Calculated properties

According to SevenNet-0 (machine-learned potential), calcium nitride fluoride (Ca2NF) (space group P-3m1) has a volume of 16 Å³ per atom.
As measured, Mo (Im-3m) has a volume of 15.59 Å³/atom (diffraction). According to r2SCAN, body-centered cubic molybdenum has a volume of 16 Å³ per atom.
In the lab, NaAuTe (P63/mmc) shows a volume of 25.54 Å³/atom (diffraction). According to PBE, NaAuTe (space group P63/mmc) has a volume of 28 Å³ per atom.
According to GFN1-xTB (tight binding), ordered W0.75Mo0.25S0.5Se1.5 (space group P3m1) (uniaxial [1-100] strain of -1%) has a volume of 18 Å³ per atom.
At the PBE level, NbOTe (space group Cmmm) shows a volume of 19 Å³ per atom.
When NbN (Fm-3m) is measured, the volume is 10.47 Å³/atom (diffraction). According to PET-OMat-S (machine-learned potential), NbN (space group I41md) has a volume of 11 Å³ per atom.
At the PBE level, Pb3ZrTi2O9 (space group P4mm) (+2.4% isotropic strain within the (100) plane) shows a volume of 15 Å³ per atom.
At the PBEsol level, AuFeTe2 (space group Cm) shows a volume of 27 Å³ per atom.